Formula & Symmetry & System & Functional & Remark & Theoretical E_g^dir [eV] & expt. \\
\hline
tetragonal BaO2 & - & - & GW (G₀W₀@PBE) & - & 3.896 & - \\
antifluorite Na2S & Fm-3m & - & PBEsol & - & 2.417 & - \\
CsCl-type RbI & - & - & LDA & - & 3.725 & RbI (rocksalt, Fm-3m): band gap 6.1 eV \\
AlBNP & P3m1 & +2.4% biaxial strain in the (0001) plane & HSE06@PBE & - & 2.034 & - \\
high-pressure rhombohedral KO3Cl & - & - & PBEsol & - & 5.024 & KO3Cl (P21/m): band gap 8.0 eV (reflection and photoemission yield spectra) \\
B3 BeS & - & -0.5% uniaxial strain along [110] & HSE06@PBE & - & 6.796 & - \\
trigonal Mg3Sb2 & #164 & -1.5% biaxial strain in the (0001) plane & PBEsol & - & 1.313 & - \\
B3 AlP & - & -1% biaxial strain in the (001) plane & GW (G₀W₀@PBE) & - & 4.187 & unstrained AlP (F-43m): smallest direct gap 3.55 eV (300 K) \\
zincblende SiGe & - & +0.5% biaxial strain in the (001) plane & GW (G₀W₀@PBEsol) & - & 2.444 & - \\
half-Heusler ScAuSn & - & - & LDA & - & 1.452 & - \\
NaCl-type CaS & - & -2% uniaxial strain along [001] & PBEsol & - & 2.940 & unstrained CaS (NaCl structure, Fm-3m): smallest direct gap 5.34 eV (2 K, at X) \\
trigonal ScGaN2 & #156 & on the lattice of ScInN2 & GW (G₀W₀@PBEsol) & - & 2.160 & - \\
antifluorite Li2S & Fm-3m & +2.4% biaxial strain in the (111) plane, other dimensions held & HSE06@PBE & - & 5.078 & - \\
zincblende BeTe & - & +0.8% biaxial strain in the (001) plane & HSEsol & - & 4.410 & unstrained BeTe (F-43m): smallest direct gap 4.1 eV (298 K) \\
In4P3Sb & P-43m & - & MS2 & - & 0.331 & - \\
tetragonal Pb2SnS2Se & #139 & +1.5% biaxial strain in the (001) plane & SCAN & doubtful: the gap is so narrow that the bands may be crossed or inverted & 0.061 & - \\
zinc-blende ZnS & F-43m & +0.8% biaxial strain in the (001) plane & GW (G₀W₀@PBE) & - & 3.313 & unstrained ZnS (sphalerite, F-43m): band gap 3.6 eV (at Γ) \\
rocksalt LiCl & - & +1.5% biaxial strain in the (110) plane & GW (G₀W₀@PBE) & - & 8.777 & unstrained LiCl (NaCl structure, Fm-3m): band gap 9.4 eV \\
NaNCO & R3m & - & MS2 & - & 4.993 & - \\
pyrite-type RuSe2 & - & at 3 GPa & HSE06@PBE & - & 1.107 & - \\
tetragonal CaC2 & - & - & PBEsol & - & 2.145 & - \\
GaBNP & P3m1 & - & optB88-vdW & - & 0.480 & - \\
BaMg2Sb2 & P-3m1 & at 3 GPa & GW (G₀W₀@PBE) & - & 2.114 & - \\
rocksalt CaSe & - & +2.25% uniaxial strain along [001] & GW (G₀W₀@PBE) & - & 4.625 & unstrained CaSe (NaCl type, Fm-3m): smallest direct gap 4.9 eV (single crystal, 2 K, direct gap at X point) \\
ScInGaN3 & P3m1 & - & GW (G₀W₀@PBE) & - & 2.574 & - \\
B1 CaO & - & +0.8% uniaxial strain along [111] & GW (G₀W₀@PBE) & - & 6.376 & unstrained CaO (Fm-3m): smallest direct gap 7.08 eV (assigned to Γ though others put the least direct gap at X, at an unstated temperature) \\
trigonal SrZn2P2 & #164 & - & rVV10 & - & 0.747 & smallest direct gap 1.89 eV (powder, diffuse reflectance) \\
antifluorite Na2Te & - & at 4.5 GPa & LDA & - & 2.652 & - \\
tetragonal InAl2P2As & #119 & -3% biaxial strain in the (001) plane & HSE06@PBE & - & 2.576 & - \\
sphalerite-type CdSe & - & +1% biaxial strain in the (001) plane, other dimensions held & RPBE & - & 0.513 & unstrained CdSe (sphalerite, F-43m): band gap 1.7 eV (300 K, direct) \\
trigonal BeZnSeTe & #156 & +0.75% biaxial strain in the (0001) plane & HSE06@PBE & - & 2.157 & - \\
rhombohedral GaF3 & #167 & - & HSE06@PBE & - & 7.341 & band gap 9.8 eV \\